Calculated properties

Crystal  Symmetry  System  Functional  Remark  Result  expt.
InB₂N₃  Cmc2₁  -0.75% biaxial strain parallel to (100)  DFT (PBEsol)  -  minimum optical phonon frequency ω_min at the Γ point (imaginary modes negative) 84.59 cm-1  -
cubic BaPbO3  Pm-3m  -  SCAN  -  average DOS within approximately ±0.2 eV of the Fermi level 0.116 states/eV per atom  -
ordered W₀.₅Mo₀.₅Se₂  P6̄m2  under biaxial strain of -3.6% in the (0001) plane, other dimensions fixed  DFT-LDA  -  calculated bandgap 0.7 eV  W0.5Mo0.5Se2 (monolayer, P63/mmc): optical gap = 1.63 eV (monolayer, 12 K, photoluminescence)
ordered CdSe₀.₈Te₀.₂  I4̄m2  -  Stillinger-Weber (force field)  -  bulk modulus B 50 GPa  -
VMnNa₂F₇  Imma  -  r2SCAN meta-GGA  -  largest local magnetic moment (spin contribution) 4.590 Bohr magnetons  -
VGaPb₂O₆  P4/mmm  under 4 GPa  DFT (PBE)  doubtful: the k-mesh, or the interpolation on it, may be too coarse  average DOS within approximately ±0.2 eV of the Fermi level 0.046 states/eV per atom  -
sodium niobate (NaNbO₃)  R3c  +0.75% uniaxial deformation along [0001]  vdW-DF2  -  volume per atom 13 Å3/atom  unstrained NaNbO3 (R3c): volume = 11.93 Å³/atom (84 K, diffraction)
beta-indium monoselenide  -  -  revPBE+D3(BJ)  -  bulk modulus B 30 GPa  InSe (3-layer polytype, R3m): bulk modulus = 24 GPa (single crystal, single-crystal X-ray diffraction under pressure)
fluorite zirconium dioxide  -  -  DFT-LDA  doubtful: it includes the strain energy of another functional's geometry  formation energy per atom -3.8 eV atom⁻¹  ZrO2 (baddeleyite, P21/c): formation enthalpy = -1097.5 kJ/mol (298 K)
Co₂PdPtSi₄  Pm  -  MACE-MPA-0 (machine-learned potential)  without LO-TO splitting  ω_max(Γ) 403 cm-1  -
ordered SrZr₀.₅Ti₀.₅O₃  P4mm  under 2 GPa  DFT (PBEsol)  -  volume per atom 13 Å3/atom  -
sarcopside-type Ni₃P₂O₈  -  under 6 GPa  HSE06 hybrid DFT  -  largest local magnetic moment (spin contribution) 1.744 Bohr magnetons  -
BiMnTe₃  C2/m  -  rev-vdW-DF2  -  volumetric mass density 7.179 g cm⁻³; average nearest-neighbor distance 2.759 angstrom; lattice constant a 7.329 angstrom; cell length b 12.52 angstrom; cell parameter along the c axis 6.832 angstrom; conventional-cell β 107.3 deg  -
SbTe3  R3m  -  DFT (PBEsol)  -  lattice constant a 4.111 angstrom; cell parameter along the c axis 24.55 angstrom; volumetric mass density 6.993 g cm⁻³; average nearest-neighbor distance 3.086 angstrom; shortest Sb–neighbor distance in the first coordination shell 3.033 angstrom; maximum distance from Sb to its first-shell neighbors 3.089 angstrom  -
Al₃GaIn₂N₆  P3m1  under 5 GPa  DFT (PBE)  -  volume per atom 12 Å3/atom  -
WNbTaC₃  P3m1  -0.5% biaxial strain parallel to (0001)  PET-OMat-S (machine-learned potential)  -  elastic strain energy 0.843 meV atom⁻¹; mean in-plane stress σ_∥ (positive = tensile) -2.472 GPa  -